Simulation summary

According to r2SCANh, SrCuTeF in P4/nmm (+2.4% uniaxial strain along [100]) has a theoretical direct band gap of 2.307 eV.
At the DFT-PBEsol level, AuPdSn in #129 (with the lattice vectors of AuInSn) (remark: doubtful: a control may not isolate what it is meant to, or may not be quite as described) shows a density of states N(E) averaged over approximately E_F ± 0.2 eV of 0.618 states/eV per atom, an orientationally averaged unscreened plasma frequency of 5.282 eV, an unscreened plasma energy in the basal plane of 5.188 eV, a c-axis Drude plasma frequency of 5.466 eV, a product of resistivity and electron mean free path, averaged over directions of 11.68 10⁻¹⁶ Ω m² and a (ρλ)_ab of 11.29 10⁻¹⁶ Ω m².
At the DFT (LDA) level, ordered BeS0.8Te0.2 in #119 shows an electron band mass of 0.39 mₑ.
According to DFT (LDA), Mn3PdC in #221 (remark: not the ground state) has a net magnetic moment μ of 0.0 μB/atom.
At the DFT-HSE06 level, W3Al2 in #127 (with the lattice vectors of Ta3Al2) shows a theoretical electronic band gap of 0.0 eV.
According to DFT-PBEsol, SnGeSi8 in R3m has a volume per atom of 22 Å³ per atom.
At the SevenNet-0+D3(BJ) (machine-learned potential) level, InGa4P3As2 in #160 shows a bulk modulus K of 70 GPa.
According to LDA (VWN), VTaNb in #156 (with the lattice vectors of TiTaNb) has a theoretical electronic band gap of 0.0 eV.
At the PBE0 level, AlBP2 in #160 (6 GPa) shows a theoretical electronic band gap of 1.8 eV.
As measured, Cd0.2Zn0.8Se (alloy, zincblende, F-43m) has a band gap of 2.37 eV (film, 300 K, spectroscopic ellipsometry). At the r2SCAN+rVV10 level, ordered Cd0.2Zn0.8Se in #119 (with the lattice vectors of MgZn4Se5) shows a theoretical electronic band gap of 1.7 eV.
According to DFT-r2SCAN, ordered Al0.5Ga0.5Pd in #63 has an E_form of -0.7 eV/atom.
At the r2SCAN+SOC level, Ba2Mg3In in R-3m shows a volume per atom of 33 Å³ per atom.
According to DFT (LDA), ordered In0.5Al0.5Sb in #160 (remark: without LO-TO splitting) has an ω_max(Γ) of 323 cm^-1.
According to SevenNet-l3i5 (machine-learned potential), NaAg2Cl3 in #71 has a volume per atom of 25 Å³ per atom.
According to HSE06+BSE, K2H2I3Br in #156 has a binding energy of the lowest Q = 0 exciton of 1.484 eV, a lowest dipole-allowed exciton energy of 3.754 eV and a n at 589 nm including e–h interaction of 1.978.
According to DFT-HSE06, Cd3ZnSTe3 in #160 (biaxially strained by -1.5% in the (11-20) plane) has a lowest ω_opt(Γ) (< 0 if imaginary) of 25.51 cm^-1.
According to r2SCAN+D3(BJ)-ATM, KNaCdSnS4 in #82 (remark: doubtful: the cell and its end members may not have kept one structure) has a ΔH_mix relative to K2CdSnS4 (I-4) and Na2CdSnS4 (I-4) of -19.98 meV/atom.
Experiment gives unstrained CuCrO2 (R-3m) an ordered moment of 2.8 μB (single crystal, for Cr, 5 K, neutron diffraction). According to DFT-HSE06, CuCrO2 in #63 (uniaxial strain ∥ [100]: -3%) has a maximum spin magnetic moment on a single atom of 2.830 Bohr magnetons.
At the r2SCAN+D3(BJ) level, In3GaSe3S in #8 (under uniaxial strain of +1.5% in the [001] direction, other dimensions fixed) shows an energy relative to the unstrained structure of 1.505 meV/atom and a uniaxial stress (tension positive) of 1.157 GPa.
At the DFT-PBEsol level, Ni3RhZr8 in #89 shows a density of states N(E) averaged over approximately E_F ± 0.4 eV of 1.125 states/eV per atom, a Voigt–Reuss–Hill shear modulus of 24.94 GPa, a polycrystalline Young's modulus (Hill) of 70.43 GPa, a largest normal-mode wavenumber at the simulation cell's Brillouin-zone center of 233.2 cm^-1, a ΔH_mix relative to RhZr2 (I4/mcm) and NiZr2 (I4/mcm) of -4.519 meV/atom and a polycrystalline Poisson's ratio ν (Hill average) of 0.412.
According to DFT-PBEsol, Cu7Ge in #225 has an electrical resistivity at 300 K of 6 μΩ·cm.
In experiments on unstrained InP (zincblende, F-43m), the density is 4810 kg/m³ (298 K). At the DFT-HSE06 level, zinc-blende InP in #216 (biaxially strained by +1% in the (110) plane) shows a theoretical density of 4.649 g cm⁻³, a mean nearest-neighbour distance of 2.562 angstrom, a min. P–1NN distance of 2.562 angstrom, a d_max from P to its first coordination shell of 2.572 angstrom and a (110) out-of-plane strain of -0.648 %.
At the DFT-r2SCAN level, YScAl2N4 in #12 (biaxially strained by -1.2% in the (010) plane) (remark: without LO-TO splitting) shows an ω_max(Γ) of 698 cm^-1.
At the SevenNet-0 (machine-learned potential) level, Nb9Fe2Ru in #12 (biaxially strained by -1% in the (001) plane) shows a lowest ω_opt(Γ) (< 0 if imaginary) of 27.16 cm^-1.